crystal, symmetry, system, experiment, method, calculated band gap [eV]
trigonal ordered Ga0.25Al0.75N, No. 156, "(0001) biaxial strain, ε∥ = -1.5%, ε⊥ = 0", "Ga0.25Al0.75N (alloy, wurtzite, P63mc): band gap = 5.25 eV (film, 300 K, deep-UV photoluminescence)", HSE06@PBE, 4.89
orthorhombic CsPbBr3, No. 62, -, -, HSEsol, 3.64
orthorhombic MnS, No. 36, "uniaxial ε_[001] = +1%, ε⊥ = 0", -, GGA-PBEsol, 1.18
monoclinic GeSiN2O, No. 8, under biaxial strain of -0.75% in the (100) plane, -, GGA-PBEsol, 3.80
orthorhombic HfPtGe2, No. 31, -, -, GGA-PBE, 0.00
WO2, P63/mmc, -, -, HSE06@PBE, 1.95
tetragonal Sr2ZrTiO6, No. 123, "P4/mmm ordered phase, 33% dissimilar pairs", -, WC, 1.85
rhombohedral Re3O4, No. 166, -, -, GGA-PBE, 0.00
rhombohedral ordered AlP0.5Sb0.5, No. 160, at p = 2 GPa, -, GW (G0W0@PBEsol), 1.01
BaSrHf2O6, P4/mmm, "+2% uniaxial strain along [110], other dimensions held", -, HSE06@PBE, 5.33
rhombohedral Ga2InN3, No. 146, "uniaxial ε_[0001] = +1.6%, ε⊥ = 0", -, r²SCAN, 1.06
cubic ordered Zn0.25Cd0.75O, No. 215, -, "Zn0.25Cd0.75O (alloy, Fm-3m): optical gap = 2.8 eV", HSE06+D3(BJ)-ATM, 1.21